{"formula": "trigonal ReW3S4Se4", "sg": "P3m1", "xc": "r2SCAN meta-GGA", "DOS near E_F (about ±0.4 eV) [states/eV per atom]": 0.229}
{"formula": "orthorhombic MgSn3O4", "sg": "Amm2", "case": "(001) in-plane biaxial strain of +0.8%", "xc": "optB88-vdW", "calculated minimum vertical band gap [eV]": 2.043}
{"formula": "hexagonal Zn2Co3O8", "sg": "P63mc", "case": "(0001) biaxial strain, ε_∥ = +1%, ε_⊥ = 0", "xc": "DFT (PBEsol)", "remark": "doubtful: the gap is so narrow that the bands may be crossed or inverted", "calculated VBM–CBM gap [eV]": 0.09}
{"formula": "InS", "sg": "Fm-3m", "xc": "DFT (PBEsol)", "DOS near E_F (about ±0.2 eV) [states/eV per atom]": 0.487, "mean Fermi velocity ⟨v_F⟩ [10⁵ m/s]": 7.900, "E − E(Pnnm) [meV atom⁻¹]": 65.47}
{"formula": "hexagonal Al3TaHfC4", "sg": "P-6m2", "xc": "PET-OMat-S (machine-learned potential)", "lowest zone-center optical phonon frequency (negative if imaginary) [cm^-1]": 49.91}
{"formula": "tetragonal Al2GaScN4", "sg": "P4mm", "case": "-3% uniaxial deformation along [100]", "xc": "DFT (PBE)", "E_strained − E_unstrained [meV atom⁻¹]": 11.71, "longitudinal stress in uniaxial tension (+) or compression (−) [GPa]": -13.21}
{"formula": "monoclinic Al4SbPAs2", "sg": "Pm", "case": "+0.75% uniaxial deformation along [001]", "xc": "DFT (PBEsol)", "mean atomic volume [Å³ per atom]": 23.8}
{"formula": "alpha-GeTe", "sg": "R3m", "xc": "HSE03", "calculated VBM–CBM gap [eV]": 0.85, "expt.": "optical gap = 0.5 eV"}
{"formula": "orthorhombic Pb4SSeTe2", "sg": "Pmm2", "case": "(001) biaxial strain, ε_∥ = +1.6%, ε_⊥ = 0", "xc": "DFT (PBEsol)", "remark": "doubtful: the result may have an error that comes from the set-up or the analysis", "average electron effective mass [m_0]": 0.12}
{"formula": "rhombohedral CdBaC2O6", "sg": "R-3m", "case": "in the unit cell of BaMgC2O6", "xc": "MACE-MPA-0 (machine-learned potential)", "bulk modulus B_0 [GPa]": 109}
{"formula": "GaAl3P2As2", "sg": "P3m1", "xc": "DFT-LDA", "remark": "doubtful", "average electron effective mass [m_0]": 0.13}
{"formula": "hexagonal PtPd4Ge", "sg": "P-6m2", "case": "in the unit cell of Co4PtGe", "xc": "r2SCAN meta-GGA", "mean nearest-neighbour distance [angstrom]": 2.423, "average Pd-site bond length (first coordination sphere) [angstrom]": 2.631}
{"formula": "trigonal ZrGeSi2O8", "sg": "P3", "case": "at 8 GPa", "xc": "HSE06@PBE", "calculated minimum vertical band gap [eV]": 6.636}
{"formula": "orthorhombic tridymite (SiO2)", "sg": "C2221", "case": "+1.5% uniaxial deformation along [100]", "xc": "rigid-ion Morse (force field)", "mean atomic volume [Å³ per atom]": 15.5, "expt.": "unstrained SiO2 (C2221): volume = 15.08 Å³/atom (diffraction)"}
{"formula": "trigonal AlGaB2N4", "sg": "P3m1", "case": "(0001) in-plane biaxial strain of -4.5%", "xc": "HSE06@PBE", "calculated VBM–CBM gap [eV]": 2.82}
{"formula": "CsCl-type HgMn", "case": "(111) in-plane biaxial strain of +3%", "xc": "r2SCAN+rVV10", "DOS near E_F (about ±0.4 eV) [states/eV per atom]": 0.477, "highest spin moment of any atom [Bohr magnetons]": 4.213, "expt.": "unstrained HgMn (Pm-3m): ordered moment = 3.7 μB (powder, for Mn, neutron diffraction)"}